Calculated properties

crystal, space group, case, functional, remark, result, measured
Bi2Hf3NiZr3, P31m, -, SCAN, -, mean density of states in a window of roughly ±0.4 eV centred on EF 0.711 states/eV per atom, -
AgBa4Rh2, I-42d, "Au_{Ag} center, substitution level 1/4", HSE06, doubtful: it includes the strain energy of another functional's geometry, ΔE_sub -0.96 eV, -
RhPdAs, P-62m, "(10-10) surface, 5.6 Å film", HSE06, -, vacuum work function 4.67 eV, -
Ag16Bi3Ca4Sb, P-43m, -, PBEsol, doubtful, mean density of states in a window of roughly ±0.4 eV centred on EF 0.335 states/eV per atom, -
Cs3PS3, R3m, "neutral S vacancy, 28-atom cell, from the pure elements", SG4, doubtful: it includes the strain energy of another functional's geometry, defect formation energy 2.31 eV, -
BaNaNb2O6, Cmmm, -, r2SCAN, -, mean density of states in a window of roughly ±0.4 eV centred on EF 0.184 states/eV per atom, -
Mo5Nb, C2/m, "(010) slab, 4.5 Å thick", HSE03, -, mean density of states in a window of roughly ±0.2 eV centred on EF 0.994 states/eV per atom, -
As2La2Pt, P63/mmc, "(10-10) slab, 7.5 Å thick", HSE06, -, calculated electronic band gap 0.00 eV, -
Bi2Ge3O9, P63/m, "Ni substituting for Ge, 1 in 6", HSE06, -, a-axis length 7.013 Å; lattice constant c 10.01 Å; average distance from the dopant site to its 4 nearest neighbors 1.782 Å; ΔV_atom/V_atom -0.962 %, -
AlHg2KS4, I222, "neutral Hg_{Al} center, 32-atom host supercell", r2SCAN, -, "avg. 1NN radial relaxation around the defect (+ outward, − inward) 0.237 Å; maximum host-atom displacement Δr_max 0.245 Å", -
CrLiNaSe4Ti, P2/m, -, PBEsol, -, mean density of states in a window of roughly ±0.4 eV centred on EF 0.441 states/eV per atom; spin polarization P close to the Fermi level 60.33 %; maximum spin magnetic moment on a single atom 2.839 μB, -
Pd2Ta, Fmmm, -, r2SCAN, -, mean atomic volume 15.8 Å³/atom, Pd2Ta (Immm): volume = 15.36 Å³/atom (diffraction)
Pb5S7Sn2, P-1, -, PBEsol, without LO-TO splitting, highest optical phonon frequency at Γ 220 cm-1, -
Ca6NbO8, I4/mmm, "neutral Vac_{O} center (6-fold site), 30-atom host supercell", PBEsol, -, mean density of states in a window of roughly ±0.4 eV centred on EF 0.373 states/eV per atom, -
NbNi4Si4Ta3, Pm, -, r2SCAN, -, D_calc 10.24 g/cm³; mean nearest-neighbour distance 2.394 Å; a-axis length 6.189 Å; lattice constant b 3.669 Å; lattice constant c 7.019 Å; cell angle beta (conventional cell) 90.07 deg, -
Al2CaRh2, P4/nmm, "(100) slab, 8.5 Å thick", LDA, doubtful: it includes the strain energy of another functional's geometry, surface formation energy 1.73 J/m², -